Task: estimate the GGA-PBEsol result for cubic Cs2ZrI6 (ε_biax = +0.8% in the (001) plane).
Answer: volume per atom 42.8 Å³/atom

Task: estimate the PET-MAD-S 1.6 (machine-learned potential) result for SnGeO4 (Cmmm) (+1% biaxial strain in the (001) plane).
Answer: volume per atom 10.8 Å³/atom

Q: What does rVV10 give for MoO3 (#63)?
A: The volume per atom is 12.8 Å³/atom.
In the lab, MoO3 (Pnma) shows a volume of 12.68 Å³/atom (293 K, diffraction).

Task: estimate the GGA-PBE result for GaAl2NAs2 (Imm2).
Answer: volume per atom 18.7 Å³/atom

Q: What does vdW-DF-C09 give for BAl2NP2 (#156)?
A: The volume per atom is 14.4 Å³/atom.

Q: What does DFT-LDA give for SiC (#166)?
A: The volume per atom is 10.8 Å³/atom.
In experiments on SiC (24-layer polytype, R3m), the volume is 10.37 Å³/atom (diffraction).

Q: What does rigid-ion Morse (force field) give for cubic perovskite CaTiO3 (at 1.5 GPa)?
A: The volume per atom is 11.3 Å³/atom.
In the lab, CaTiO3 (Pnma) at ambient pressure shows a volume of 11.18 Å³/atom (diffraction).

Q: What does DFT-LDA give for Mg3ZnF8 (Pmmm)?
A: The volume per atom is 10.9 Å³/atom.

Q: What does optB88-vdW give for SnSeTe (P3m1)?
A: The volume per atom is 29.3 Å³/atom.

Q: What does MACE-MPA-0+D3(BJ) (machine-learned potential) give for GeO2 (#46)?
A: The volume per atom is 19.3 Å³/atom.
As measured, GeO2 (P42/mnm) has a volume of 9.20 Å³/atom (diffraction).

Task: estimate the WC result for NbRu (#123).
Answer: volume per atom 15.6 Å³/atom
When it is measured, the volume is 15.21 Å³/atom (diffraction).

Q: What does rev-vdW-DF2 give for Mo4S4SeTe3 (#156)?
A: The volume per atom is 20.8 Å³/atom.

Task: estimate the DFT-LDA result for ordered Sn0.5Ge0.5O (#36).
Answer: volume per atom 15.3 Å³/atom

Q: What does Stillinger-Weber (force field) give for Cd2HgTe3 (C222) (+1% biaxial strain in the (001) plane)?
A: The volume per atom is 34.2 Å³/atom.

Q: What does GFN1-xTB (tight binding) give for Zr2CuSe4 (#227) (ε_biax = +1% in the (110) plane)?
A: The volume per atom is 23.5 Å³/atom.

Task: estimate the rev-vdW-DF2 result for Ge4SSe2Te (#6) (ε_biax = +2% in the (001) plane).
Answer: volume per atom 25.0 Å³/atom

Q: What does GGA-PBE give for Al2Ga2PAs3 (#160)?
A: The volume per atom is 23.4 Å³/atom.

Q: What does DFT-LDA give for Nb2O4Se (#12) (at 6 GPa)?
A: The volume per atom is 19.7 Å³/atom.

Task: estimate the GGA-PBEsol result for ordered Hf0.75Ti0.25N (#166) (ε_biax = +3% in the (0001) plane).
Answer: volume per atom 11.2 Å³/atom

Q: What does EAM (force field) give for PtCu2Al3 (Fmm2) (at 3 GPa)?
A: The volume per atom is 14.2 Å³/atom.

Task: estimate the MACE-MPA-0 (machine-learned potential) result for NaLiTa2O6 (#65).
Answer: volume per atom 12.0 Å³/atom

Task: estimate the GGA-PBE result for CuMnRh2F12 (#2) (remark: not the ground state).
Answer: volume per atom 12.6 Å³/atom

Task: estimate the MACE-MPA-0 (machine-learned potential) result for ordered Ta0.5Nb0.5N (#40) (ε_biax = +0.8% in the (100) plane).
Answer: volume per atom 11.0 Å³/atom

Q: What does PBE+D3(BJ) give for Hf3Te4 (#166)?
A: The volume per atom is 26.8 Å³/atom.

Q: What does PBE+D3(BJ) give for VPtTe4 (P2/m)?
A: The volume per atom is 24.7 Å³/atom.

Task: estimate the PET-MAD-S 1.6 (machine-learned potential) result for BaPt5 (#191) (ε_biax = -0.5% in the (11-20) plane).
Answer: volume per atom 19.2 Å³/atom

Q: What does GGA-PBEsol give for In2Al2P3As (#6)?
A: The volume per atom is 23.4 Å³/atom.

Q: What does GGA-PBEsol give for ZrTi2Si2Ge (#65)?
A: The volume per atom is 15.7 Å³/atom.

Q: What does PET-OMat-S (machine-learned potential) give for T′-La2CuO4 (#139)?
A: The volume per atom is 14.6 Å³/atom.
Experiment gives La2CuO4 (Cmce) a volume of 13.58 Å³/atom (diffraction).

Q: What does r²SCAN+D3(BJ) give for ReSTe (#160)?
A: The volume per atom is 20.6 Å³/atom.
Experimentally, ReSTe (F-43m) has a volume of 21.19 Å³/atom (diffraction).

Task: estimate the GGA-PBEsol result for Ti3NbN4 (R-3m) (+1.5% biaxial strain in the (0001) plane).
Answer: volume per atom 9.8 Å³/atom

Q: What does GGA-PBEsol give for YTiAl2O6 (#146)?
A: The volume per atom is 10.2 Å³/atom.